crystal  symmetry  method  remark  result  measured
SrZrGeO5  C2/c  hybrid DFT (HSE06)  -  calculated smallest direct gap 5.52 eV  -
zinc-blende CdSe  F-43m  hybrid DFT (HSE06)  -  calculated band gap Eg 1.49 eV  band gap = 1.7 eV (sphalerite, 300 K, direct)
HgAl2Te4  I-42m, No. 121  hybrid DFT (HSE06)  -  calculated band gap Eg 1.87 eV  -
tetragonal lanthanum oxyfluoride  -  DFT (r2SCAN)  -  ρ_calc 6.05 g/cm³; energy relative to the most stable decomposition products 91 meV per atom; energy of cohesion 6.62 eV/atom  LaOF (CaF2 type, Fm-3m): density = 6 g/cm³ (X-ray density from lattice constants, X-ray diffraction)
U2NiSi3  P6/mmm, No. 191  DFT (r2SCAN)  -  formation energy -0.58 eV/atom  -
Mn3CrO8  P2/m, No. 10  r²SCAN+U  -  calculated band gap Eg 0.30 eV  -
iron palladium  P4/nmm, No. 129  DFT (r2SCAN)  -  ρ_calc 9.82 g/cm³; energy relative to the most stable decomposition products 4 meV per atom; energy of cohesion 4.50 eV/atom; density of states at the Fermi level 0.61 per eV per atom  -
YCo2H4  I41/a, No. 88  DFT (r2SCAN)  -  formation energy -0.23 eV/atom  -
dittmarite-type KNiPO4·H2O  -  r²SCAN+U  -  atomic volume 10.8 Å³/atom  -
B2 VMn  -  DFT (r2SCAN)  -  max. atomic moment 2.62 μB; magnetization 0.09 T; Fermi-level spin polarization magnitude 6 %  -
copper(I) bromide  P3121, No. 152  rev-vdW-DF2  -  formation energy -0.21 eV/atom  CuBr (sphalerite, F-43m): formation enthalpy = -104.6 kJ/mol, or -0.5421 eV/atom
α-beryllium sulfate  -  AFQMC on cohesion (against r²SCAN)  -  ΔE_coh (AFQMC − DFT) -0.08 eV/atom  -
Ca2LaPTe2  P-3m1, No. 164  r²SCAN+rVV10  -  formation energy -1.84 eV/atom  -
Be5Ge3Si2N10  P1, No. 1  DFT-PBE  -  formation energy -0.81 eV/atom  -
Na3RuO4  P2/c, No. 13  DFT (r2SCAN)  -  formation energy -1.60 eV/atom  -
GdRu6P4  P-6m2  DFT (r2SCAN)  -  shear modulus of elasticity 112 GPa; elastic modulus 291 GPa  -
rubidium hexafluoronickelate(IV)  Fm-3m, No. 225  r²SCAN+rVV10  -  atomic volume 15.8 Å³/atom  volume = 16.83 Å³/atom (diffraction)
Hf3Ni2Ru2Si4  Imm2, No. 44  DFT (r2SCAN)  -  calculated band gap Eg 0.00 eV  -
magnesium indium sulfide  I-4, No. 82  an optimally tuned hybrid (PBE-based, with a spin-orbit correction)  -  calculated direct–fundamental bandgap difference (optimally tuned hybrid functional) 0.00 eV  -
TlI7  P2/m, No. 10  hybrid DFT (HSE06)  -  calculated smallest direct gap 1.42 eV  -
Li2NiPdF6  I4/mmm, No. 139  r²SCAN+U  -  magnetic moment 0.00 μ_B/atom  -
ThOsCl  P-3m1, No. 164  r²SCAN+rVV10  -  atomic volume 26.3 Å³/atom  -
Tl3LuNb2O8  P-3m1, No. 164  r²SCAN+rVV10  -  atomic volume 17.4 Å³/atom  -
lithium bromide  R-3, No. 148  DFT-PBE  -  magnetic moment 0.00 μ_B/atom  -
ZrB4  P4/mbm, No. 127  DFT (r2SCAN)  -  magnetic moment 0.00 μ_B/atom  -
MgBeAl2  Cmcm  DFT (r2SCAN)  -  shear modulus of elasticity 46 GPa; elastic modulus 116 GPa  -
HoVB4  P6/mmm, No. 191  DFT-PBE  4f moments left out  magnetic moment 0.00 μ_B/atom  -
β-tin Ge  I41/amd  r²SCANh  -  magnetic moment 0.00 μ_B/atom  -
OsRhBeSi  I4/mmm  DFT (r2SCAN)  -  calculated band gap Eg 0.00 eV  -
NaBeN  Pnma, No. 62  hybrid DFT (HSE06)  -  calculated smallest direct gap 3.02 eV  -
Tl2ScS2Cl  P21/m  DFT (r2SCAN)  -  magnetic moment 0.00 μ_B/atom  -
CuS8  P21212  DFT-PBE  -  formation energy 0.00 eV/atom  -